Calculations on Mo₄Co₃ [R3, No. 146] (at 10 gigapascals) with MACE-MPA-0 (machine-learned potential) yield a volume per atom of 13 A^3/atom.
Calculations on B2 NiAl [Pm-3m] with rev-vdW-DF2 yield a volume per atom of 12 A^3/atom. Experiment gives it a volume of 11.96 Å³/atom (diffraction).
Calculations on Ga8P2As3Sb3 [P3m1] with MACE-MPA-0 (machine-learned potential) yield a volume per atom of 25 A^3/atom.
Calculations on CdSn₂Se₂Te [C2, No. 5] (C2 ordered phase, 50% dissimilar pairs) with rev-vdW-DF2 yield a volume per atom of 29 A^3/atom.
Calculations on W₂MoS₆ [P3m1, No. 156] (biaxial ε_∥ = +3%, (0001) plane) with r²SCAN+D3(BJ) yield a volume per atom of 19 A^3/atom.
With DFT (LDA), we obtain for PbHg4S5 [Imm2] (-1% biaxial strain in the (100) plane) a volume per atom of 25 A^3/atom.
Calculations on silicon dioxide [C2/c, No. 15] (biaxial ε_∥ = -1.6%, (010) plane) with Tersoff (force field) yield a volume per atom of 16 A^3/atom. When unstrained SiO2 (C2/c) is measured, the volume is 17.22 Å³/atom (diffraction).
Calculations on Hf₃VCN₃ [Amm2, No. 38] with MACE-MPA-0 (machine-learned potential) yield a volume per atom of 11 A^3/atom.
With DFT (r2SCAN), we obtain for manganese(II) telluride [Cmc2₁, No. 36] a volume per atom of 32 A^3/atom. When MnTe (P63/mmc) is measured, the volume is 24.89 Å³/atom (diffraction).
Calculations on MgSiNi3 [Pm-3m] with revPBE yield a volume per atom of 16 A^3/atom.
With DFT (PBEsol), we obtain for Ta2NbMoP4 [P3m1] (+3% biaxial strain in the (0001) plane) a volume per atom of 16 A^3/atom.
Calculations on anatase-type stannic oxide with PET-OMAD-S (machine-learned potential) yield a volume per atom of 14 A^3/atom. Experiment gives SnO2 (P42/mnm) a volume of 11.92 Å³/atom (diffraction).
With PET-MAD-S 1.6 (machine-learned potential), we obtain for dinickel germanide [P6₃/mmc, No. 194] (biaxial ε_∥ = -1%, (0001) plane) a volume per atom of 11 A^3/atom.
With PBE+D3(BJ), we obtain for ZrVS₂Se₂ [P-3m1, No. 164] a volume per atom of 20 A^3/atom.
With DFT (PBEsol), we obtain for VMo₂CrN₄ [P-6m2, No. 187] a volume per atom of 9 A^3/atom.
Calculations on GaAlBi2 [P-4m2] with PET-OMat-S+D3(BJ) (machine-learned potential) yield a volume per atom of 32 A^3/atom.